First-principles data

Cd2ZnTe3 (Cmc21) (+2% biaxial strain in the (010) plane) was studied in PBE, where its calculated bandgap energy equals 0.60 eV.

MgSn3O4 (P4mm, #99) was studied in HSE06@PBE, where its calculated bandgap energy equals 1.49 eV.

W2S3Se (Cm) (at 4 GPa) was studied in LDA, where its calculated bandgap energy equals 0.61 eV.

lithium metathiogermanate (Li2GeS3) (Cc, #9) (+3.38% shear strain between [001] and [010]) was studied in HSE06@PBE, where its calculated bandgap energy equals 3.38 eV.

Within r²SCAN, zinc oxide (ZnO) (R-3m, #166) (on the lattice of NiO) is found to have a calculated bandgap energy of 2.12 eV. In experiments on unstrained ZnO (hexagonal), the band gap is 3.2 eV (300 K, direct).

Within GW (G₀W₀@LDA), antifluorite Rb2Se (Fm-3m) (at 4 GPa) is found to have a calculated bandgap energy of 3.43 eV.

Within HSE06@PBE, PbSi5N8 (R-3m, #166) is found to have a calculated bandgap energy of 2.22 eV.

Within vdW-DF-cx, a 2D sheet of SnPt2S2Te3Se (-2.4% uniaxial strain along a shortest lattice vector) is found to have a calculated bandgap energy of 1.03 eV.

Within PBE, SrVP2 (I4/mmm, #139) is found to have a calculated bandgap energy of 0.00 eV.

Within WC, GaAlNAs (Pmm2, #25) is found to have a calculated bandgap energy of 0.00 eV.

Within r²SCAN+rVV10, SiTe3O (Cm) is found to have a calculated bandgap energy of 0.00 eV.

2H epsilon-gallium selenide was studied in LDA, where its calculated bandgap energy equals 0.55 eV. As measured, GaSe (P-6m2) has a band gap of 2.1 eV (layered bulk, photoluminescence).

TiNbSi2 (Pmm2, #25) was studied in rSCAN, where its calculated bandgap energy equals 0.00 eV.

La2ScAlO6 (P-6m2, #187) was studied in HSE06, where its calculated bandgap energy equals 4.87 eV.

Within PBE, m-zirconium dioxide is found to have a calculated bandgap energy of 3.65 eV. When it is measured, the band gap is 5.5 eV.

SnGe2Te3 (C2/m) was studied in HSE06@PBE, where its calculated bandgap energy equals 0.59 eV.

Within rSCAN, Zn2GeSe3 (P3m1, #156) is found to have a calculated bandgap energy of 1.05 eV.

Within AM05, MnPd2Sb (P4/mmm, #123) (spins alternating (001) planes) is found to have a calculated bandgap energy of 0.00 eV.

Within HSE06@PBE, GeSi5N8 (R-3m) is found to have a calculated bandgap energy of 3.63 eV.

CuInSn2O6 (Pmm2) (-1.2% uniaxial strain along [001]) was studied in HSE03, where its calculated bandgap energy equals 0.00 eV.

PtNi (R-3m, #166) was studied in optB88-vdW, where its calculated bandgap energy equals 0.00 eV. Experiment gives Pt0.5Ni0.5 (alloy, disordered fcc, Fm-3m) a band gap of 0 eV (a metal, no gap).

Within RPBE, Cr2PAs (P-6m2, #187) is found to have a calculated bandgap energy of 0.00 eV.

CuInCl4 (Cmmm, #65) (at 6 GPa) was studied in HSE06, where its calculated bandgap energy equals 1.85 eV.

Within HSE06@PBE, Ga2BAs3 (Imm2) is found to have a calculated bandgap energy of 1.14 eV.